[HSE06 hybrid DFT] In3Ga5As8 (space group R3m, no. 160), at 4 gigapascals: computed Eg^dir = 0.901 eV
[DFT-LDA] UPd2Si2 (space group I4/mmm, no. 139), under biaxial strain of +3.6% in the (001) plane, other dimensions fixed: magnetic moment = 0.00 Bohr magnetons per atom
[PBEsol+DMFT] Ni7Sn (space group Fm-3m, no. 225), at 4.5 gigapascals: computed band gap = 0.00 eV
[AM05] Al4Sb3Se (space group Cmmm, no. 65), using the Sc4Sb3Se cell parameters: computed band gap = 0.00 eV
[DFT (PBEsol)] NaLiInGaS4 (space group P1, no. 1): total-energy difference E − E(ordered I-4) = 71.37 meV atom⁻¹
[r2SCAN meta-GGA] Pd6AuIn2 (space group C2/m): cell volume per atom = 16.3 Å^3/atom
[HSE06+D3] 3R-WS2 (space group R3m), +1% uniaxial strain along [1-100]: cell volume per atom = 18.1 Å^3/atom [experiment: unstrained WS2 (R3m): volume 17.74 Å³/atom (diffraction)]
[r2SCAN+D3(BJ)] C10H4Cl5NO2S (space group P-1, no. 2): cell volume per atom = 15.0 Å^3/atom [experiment: volume 15.86 Å³/atom (294 K, diffraction)]